Calculated properties

We ran GGA-PBE on cubic strontium titanium trioxide (space group Pm-3m) and found that its calculated lowest direct band-gap energy E_dir is 2.175 eV. In experiments on SrTiO3 (Pm-3m), the smallest direct gap is 3.75 eV (cubic perovskite). We ran LDA on a sheet of SnO and found that its calculated lowest direct band-gap energy E_dir is 3.191 eV. We ran GGA-PBEsol on Ca2AlNbO6 (space group P4/mmm) (on the lattice of Sr2AlNbO6) and found that its calculated lowest direct band-gap energy E_dir is 1.783 eV. We ran r²SCAN+D4 on β-H2CdO2 (-2.4% (0001) biaxial strain) and found that its calculated lowest direct band-gap energy E_dir is 2.695 eV. We ran GGA-PBE on orthorhombic-II hafnium(IV) oxide (-2.25% (100) biaxial strain) and found that its calculated lowest direct band-gap energy E_dir is 3.106 eV. As measured, unstrained HfO2 (phase not stated) has a smallest direct gap of 5.9 eV. When ordered Zr0.5Hf0.5O2 (space group Cmmm) is calculated with GW (G0W0 from PBE), the calculated lowest direct band-gap energy E_dir is 5.275 eV. We ran HSE06@PBE on TaNbO5 (space group Pmn2_1) (-1.5% (001) biaxial strain) and found that its calculated lowest direct band-gap energy E_dir is 4.554 eV. We ran LDA on NaKNb2O6 (space group R3) and found that its calculated lowest direct band-gap energy E_dir is 2.013 eV. We ran revPBE+D3(BJ) on ordered Mg0.5Zn0.5O (space group R-3m) (+2% (0001) biaxial strain) and found that its calculated lowest direct band-gap energy E_dir is 2.292 eV. When Mg0.5Zn0.5O (alloy, P63mc) is measured, the band gap is 4.5 eV (film). We ran revPBE on BiSbSe3 (space group Cc) and found that its calculated lowest direct band-gap energy E_dir is 1.050 eV. When Pb7GeO8 (space group Cm) (-1% (001) biaxial strain) is calculated with rev-vdW-DF2, the calculated lowest direct band-gap energy E_dir is 1.155 eV. We ran r²SCAN on K4SbTaO6 (space group P3) and found that its calculated lowest direct band-gap energy E_dir is 3.647 eV.